Simulation summary

Sn3SiC4 in Amm2 was studied in DFT-PBE, where its unit-cell edge length a equals 3.470 angstrom, its lattice constant b equals 6.948 angstrom and its cell parameter along the c axis equals 9.842 angstrom.
Pb at the Al position (site 3 of 4) in kyanite (Al2SiO5) in P-1 (1-in-8 replacement) was studied in PBEsol+D3 (remark: doubtful: it includes the strain energy of another functional's geometry), where its ΔE_sub equals 8.40 eV.
Ga3AlIn2Sc2O12 in R3 was studied in SevenNet-0 (machine-learned potential), where its bulk elastic modulus equals 163 GPa.
Within DFT (LDA), Ge at the B position in Li3BS3 in Pnma (1-in-4 replacement) (remark: doubtful: it includes the strain energy of another functional's geometry) is found to have a ΔE_sub of 1.25 eV.
Within optB88-vdW, WNbS2Te2 in Pm (remark: doubtful) is found to have an electronic density of states near the Fermi level (within about 0.4 eV) of 0.489 states/eV per atom.
Cd5ZnS2Se4 in R3 was studied in MACE-MPA-0 (machine-learned potential), where its bulk elastic modulus equals 45 GPa.
Within DFT-PBE, the (100) surface of Al2Lu2GeSi in Imm2 (film 5.9 angstroms in thickness) (remark: doubtful: the cell's symmetry or starting geometry may have kept it from a lower structure) is found to have an electronic density of states near the Fermi level (within about 0.2 eV) of 0.675 states/eV per atom.
A neutral Se-on-Pb antisite (next to 2 S and 4 Se) in Pb2SSe in P4/mmm (32-atom simulation cell) was studied in DFT-PBEsol (remark: doubtful: the moment doesn't fit the electron count, so bands are partly filled on this k-mesh), where its net μ_spin per cell equals 0.664 μ_B and its maximum spin magnetic moment on a single atom equals 0.182 μ_B.
Within DFT-HSE06, a neutral Zn monovacancy (site 1 of 2) in Zn3MgO4 in Amm2 (32-atom simulation cell) is found to have a calculated largest energy gap near the Fermi level of 1.671 eV, a calculated E_gap (HOMO-LUMO) of 0.384 eV, a net μ_spin per cell of 2 μ_B and a maximum spin magnetic moment on a single atom of 0.509 μ_B. As measured, Zn3MgO4 (alloy, P63mc) has a band gap of 3.83 eV (film, optical absorption).
Within MACE-MPA-0 (machine-learned potential), Cr3B4 in Immm is found to have an atomic volume of 7.9 Å³/atom. When it is measured, the volume is 8.20 Å³/atom (diffraction).
Within DFT-r2SCAN, the (11-20) surface of SnPdAg2 in P3m1 (film 4.6 angstroms in thickness) (remark: doubtful) is found to have an electronic density of states near the Fermi level (within about 0.2 eV) of 0.447 states/eV per atom.
A 2D form of Mo2SeS3 in Cm (number of layers: 1) was studied in LDA (VWN), where its calculated minimum direct band gap equals 1.691 eV.
Sr4TeSe3 in Pm-3m was studied in DFT-PBE (remark: doubtful: it includes the strain energy of another functional's geometry), where its mixing enthalpy with respect to Fm-3m SrTe and Fm-3m SrSe equals 30.92 meV/atom.
Within PET-MAD-S 1.6 (machine-learned potential), a neutral Te monovacancy (site 1 of 2) in Cd4SSeTe2 in Pm (relative to the pure elements, supercell of 32 atoms) is found to have a formation enthalpy of 2.04 eV.
Ge4Si in C2/m was studied in DFT-PBE (remark: doubtful: it includes the strain energy of another functional's geometry), where its formation enthalpy equals 0.03 eV atom⁻¹.
Bi at the Ge position in GeSi9 in R3m (1-in-4 replacement) was studied in DFT-r2SCAN, where its calculated largest energy gap near the Fermi level equals 0.439 eV and its calculated E_gap (HOMO-LUMO) equals 0.000 eV.